DFT results

With DFT-PBE, we obtain for LiHTaNbO6 [R3] a volume per atom of 11.2 Å3/atom. Calculations on SrCd2PAs [P4mm] with DFT-PBEsol yield a volume per atom of 27.0 Å3/atom. With DFT-PBE, we obtain for rock-salt sodium fluoride [Fm-3m] a volume per atom of 12.9 Å3/atom. In the lab, NaF (Fm-3m) shows a volume of 12.49 Å³/atom (341 K, diffraction). With revPBE, we obtain for HfSn3O8 [P-42m] (at 4 GPa) a volume per atom of 11.8 Å3/atom. With RPBE, we obtain for KTlCl2 [P-3m1] a volume per atom of 37.0 Å3/atom. Calculations on ordered Ge1.5Sn1.5N4 [R-3m] with DFT-PBEsol yield a volume per atom of 11.6 Å3/atom. Calculations on HfO2 [P42/nmc] (-2% biaxial strain in the (001) plane) with DFT-PBEsol yield a volume per atom of 10.5 Å3/atom. When unstrained HfO2 (P21/c) is measured, the volume is 11.53 Å³/atom (diffraction). With DFT-PBEsol, we obtain for Pb3HfZr2O9 [P3m1] (+1.5% biaxial strain in the (0001) plane) a volume per atom of 14.6 Å3/atom. With PET-OMat-S (machine-learned potential), we obtain for ordered Mg0.5Zn0.5In2O4 [F-43m] a volume per atom of 13.3 Å3/atom. Calculations on Ti2AlAs3 [P-6m2] with DFT-PBEsol yield a volume per atom of 17.4 Å3/atom. With PET-OMat-S (machine-learned potential), we obtain for NaCl-type gadolinium nitride (+1% biaxial strain in the (110) plane) a volume per atom of 15.7 Å3/atom. In experiments on unstrained GdN (Fm-3m), the volume is 15.62 Å³/atom (diffraction). With CHGNet 0.3.0 (machine-learned potential), we obtain for TiSi2O6 [C2] (-1% biaxial strain in the (001) plane) a volume per atom of 15.8 Å3/atom. With DFT-PBE, we obtain for SrSi2 [P-3m1] a volume per atom of 23.6 Å3/atom. Measurements on SrSi2 (P4332) find a volume of 23.26 Å³/atom (diffraction). With rigid-ion Morse (force field), we obtain for ordered Ba1.5Sr0.5ZrO4 [Amm2] (+1.5% uniaxial strain along [001]) a volume per atom of 16.9 Å3/atom. Calculations on silver gallium oxide [P4/mmm] with vdW-DF-C09 yield a volume per atom of 12.6 Å3/atom. Measurements on AgGaO2 (Pna21) find a volume of 13.59 Å³/atom (293 K, diffraction). Calculations on Al [Fm-3m] with DFT (r2SCAN) yield a volume per atom of 15.9 Å3/atom. As measured, it has a volume of 16.60 Å³/atom (diffraction). With DFT-PBEsol, we obtain for ordered Y2Mg0.5Zn0.5S4 [F-43m] (-0.75% uniaxial strain along [111]) a volume per atom of 23.4 Å3/atom. Calculations on Fe2CoCu [P2/m] (+3.6% biaxial strain in the (001) plane) with DFT-PBE yield a volume per atom of 12.2 Å3/atom. Calculations on CuPt-ordered GaP0.5As0.5 [R3m] with GFN1-xTB (tight binding) yield a volume per atom of 23.2 Å3/atom. With GFN1-xTB (tight binding), we obtain for In3P2As [P3m1] a volume per atom of 27.0 Å3/atom. Calculations on rock-salt InP [Fm-3m] with DFT-PBE yield a volume per atom of 21.4 Å3/atom. In experiments on InP (F-43m), the volume is 25.03 Å³/atom (diffraction). Calculations on Janus SnSSe [P3m1] with PBE+D3(BJ) yield a volume per atom of 24.0 Å3/atom. With r²SCAN+rVV10, we obtain for Pb2ZnF6 [I4/mmm] (at 2.5 GPa) a volume per atom of 13.1 Å3/atom. With Stillinger-Weber (force field), we obtain for ordered ZnS0.6Se0.4 [R3m] (-1.2% uniaxial strain along [1-100]) a volume per atom of 20.9 Å3/atom. Calculations on diamond cubic tin with DFT-PBE yield a volume per atom of 36.5 Å3/atom. In experiments on Sn (Fd-3m), the volume is 34.19 Å³/atom (diffraction). Calculations on W2MoReS8 [Pmm2] (+0.75% uniaxial strain along [100]) with PBE+D3(BJ) yield a volume per atom of 17.4 Å3/atom. With DFT-PBEsol, we obtain for RbMnH3 [Pm-3m] a volume per atom of 12.6 Å3/atom. With GFN1-xTB (tight binding), we obtain for AlB7N8 [Amm2] (remark: doubtful: it relaxed to a cell whose proportions differ from the given one's by over 8%) a volume per atom of 10.7 Å3/atom. Calculations on ordered Hf0.5Zr0.5NbO4 [P2/m] (+3% uniaxial strain along [010]) with PET-OMAD-S (machine-learned potential) yield a volume per atom of 10.5 Å3/atom. With GFN1-xTB (tight binding), we obtain for TiW2NbS8 [P3m1] (+1% biaxial strain in the (0001) plane) a volume per atom of 17.0 Å3/atom. With MACE-MPA-0+D3(BJ) (machine-learned potential), we obtain for CuAu-ordered silver indium selenide [P-4m2] a volume per atom of 27.8 Å3/atom. Measurements on AgInSe2 (I-42d) find a volume of 27.27 Å³/atom (diffraction). Calculations on elpasolite dipotassium sodium hexafluoroaluminate (+1% biaxial strain in the (111) plane) with PET-MAD-S 1.6 (machine-learned potential) yield a volume per atom of 13.3 Å3/atom. In experiments on unstrained K2NaAlF6 (Fm-3m), the volume is 13.36 Å³/atom (diffraction).